r2SCAN gives C15b SnCu4Mg a magnetic moment of 0.00 μB/atom.
In experiments on SbF3 (Ama2), the volume is 16.76 Å³/atom (diffraction). r2SCAN+D3 gives SbF3 (space group Ama2) an average volume per atom of 15.9 Å^3/atom.
r2SCAN+rVV10 predicts that CdAgTlSe2 (space group R3m) has an average volume per atom of 27.0 Å^3/atom.
r2SCAN, of the electrons alone predicts that beta-FeP4 has an index of refraction of 4.095 and an optical birefringence of 0.169.
a learned potential, harmonic, on a structure that the potential relaxed and DFT didn't gives Ba3In2N4 (space group Pnna) a lowest Γ-point optical phonon frequency from a machine-learned potential (negative if imaginary) of 24 cm⁻¹, a MLIP highest zone-center phonon frequency without the non-analytical correction of 550 cm⁻¹, a phonon ω_min over cell-doubling q (ML potential, < 0 if imaginary) of 23 cm⁻¹, an imaginary soft-mode frequency from an ML potential (most negative value, 0 if none) of 0 cm⁻¹, a highest phonon wavenumber calculated with a machine-learning force field of 579 cm⁻¹ and an average vibrational frequency calculated with a machine-learned force field of 229 cm⁻¹.
DD-r2SCANH with spin-orbit coupling predicts that AlNaSeS (space group Cc) has a calculated energy gap of 5.13 eV.
r2SCAN gives Mg5Er2Sr (space group P4/mmm) (remark: 4f levels left out) a calculated energy gap of 0.00 eV.
r2SCAN gives Zn2K6O5 (space group I-42m) a magnetic moment of 0.00 μB/atom.
r2SCAN gives InCuSi2As4 (space group I-42m) an average volume per atom of 22.3 Å^3/atom.
optB86b-vdW gives RhTaP (space group Pnma) an average volume per atom of 14.1 Å^3/atom.
r2SCAN predicts that Zr2PdSb3 (space group P-4m2) has an electrical resistivity at 300 K of 40.4 μΩ cm.
Measurements on ZnK2O2 (Ibam) find a density of 3.45 g/cm³ (single crystal, X-ray density). r2SCAN predicts that ZnK2O2 (space group Ibam) has a density of 3.49 g/cm^3, an energy above the convex hull of competing phases of -18 meV per atom and an E_coh per atom of 3.25 eV atom⁻¹.